We ran DFT (PBE) on D03 Fe$_3$Ga and found that its cell volume per atom is 11.9 A^3/atom. In experiments on Fe3Ga (Pm-3m), the volume is 12.67 Å³/atom (diffraction).

We ran r2SCAN+rVV10 on rhodium monoarsenide (F-43m) and found that its ρ$_{calc}$ is 7.36 g/cm3, its cohesive energy of the solid is 4.62 eV per atom and its density of states at the Fermi energy is 0.543 per eV per atom. Measurements on RhAs (cherepanovite, Pnma) find a density of 9.72 g/cm³.

When CaIr$_4$Zr (F-43m) is calculated with DFT (PBE), the magnetic moment is 0.00 μ_B/atom.

We ran r2SCAN meta-GGA on AlAs$_2$Mn (I-42d) and found that its cell volume per atom is 23.2 A^3/atom.

We ran r2SCAN+rVV10 on As$_4$Fe$_2$MoNa$_4$ (P-42m) and found that its energy gain of the FM state over the most stable alternative spin configuration is -85 meV per magnetic atom.

When YPaO4 (R-3m) is calculated with HSE06 hybrid DFT, the calculated direct band gap is 4.95 eV.

We ran r2SCAN+rVV10 on GeLi$_3$Rh (R3m) and found that its magnetic moment is 0.00 μ_B/atom.

When AuCs$_5$Sn$_4$ (P2$_1$) is calculated with r2SCAN meta-GGA, the enthalpy of formation is -0.37 eV per atom.

When BaSn(BO3)2 (R-3) is calculated with r2SCANh, the calculated band gap is 5.58 eV.

When LiO$_4$SiY (Pbcn) is calculated with HSE06 hybrid DFT, the calculated direct band gap is 7.03 eV, the ρ$_{calc}$ is 4.33 g/cm3 and the energy above the lowest-energy combination of other phases is 52 meV atom⁻¹.

When CsCuO (Cmcm) is calculated with an optimally tuned hybrid (PBE-based, with a spin-orbit correction), the calculated E$_g$^dir − E$_g$ (optimally tuned hybrid) is 0.08 eV.

We ran r2SCAN meta-GGA on FeLa$_2$N$_3$ (Immm) and found that its maximum magnetic moment on an individual atom is 2.33 μB, its magnetisation μ$_{0M}$ is 0.00 T and its energy gain of the FM state over the most stable alternative spin configuration is -150 meV per magnetic atom.

We ran DFT (PBE) on CoHf$_2$O$_5$ (Cmcm) and found that its magnetic moment is 0.00 μ_B/atom.

When CaNiO$_6$Se$_2$ (P2$_1$/c) is calculated with r2SCAN+U (remark: the magnetic order is undecided), the magnetic moment is 0.20 μ_B/atom.

When GdBi (Fm-3m) is calculated with r2SCAN meta-GGA, the calculated band gap is 0.00 eV.

We ran GW (G0W0 from r2SCAN) on MgNd$_2$O$_6$Sn (P2$_1$/c) (remark: 4f levels left out) and found that its calculated band gap is 6.48 eV.

We ran r2SCAN meta-GGA on K2CdGe (Cmcm) and found that its cell volume per atom is 33.6 A^3/atom.

We ran G0W0 from r2SCAN, before the exciton on GeO$_6$Si$_2$ (I-42d) and found that its calculated E$_g$ (G0W0, no excitonic correction) is 9.02 eV.

We ran r2SCAN meta-GGA on Ba2ZnO2I2 (C2/m) and found that its elastic shear modulus is 15 GPa and its E is 40 GPa.

When As$_3$Ti$_2$Zr$_2$ (I2$_1$3) is calculated with r2SCAN meta-GGA, the cell volume per atom is 17.9 A^3/atom.

We ran r2SCAN meta-GGA on KNaPdTe$_2$ (Pmmn) and found that its ρ$_{calc}$ is 4.69 g/cm3 and its energy above the lowest-energy combination of other phases is 28 meV atom⁻¹.

When I$_6$Na$_2$Te (P-31m) is calculated with r2SCAN+rVV10, the cell volume per atom is 39.1 A^3/atom.

We ran r2SCAN+rVV10 on α-zinc(II) chloride and found that its calculated band gap is 4.60 eV.

When GeO$_5$SrTi (Cc) is calculated with r2SCAN meta-GGA, the enthalpy of formation is -2.86 eV per atom.